Computed values

Within LDA, anatase-type stannic oxide (+1% axial strain in the [001] direction) (remark: without LO-TO splitting) is found to have a highest Γ-point phonon frequency of 750 1/cm. When unstrained SnO2 (rutile (cassiterite), P42/mnm) is measured, the highest zone-centre phonon is 773 cm⁻¹ (Raman).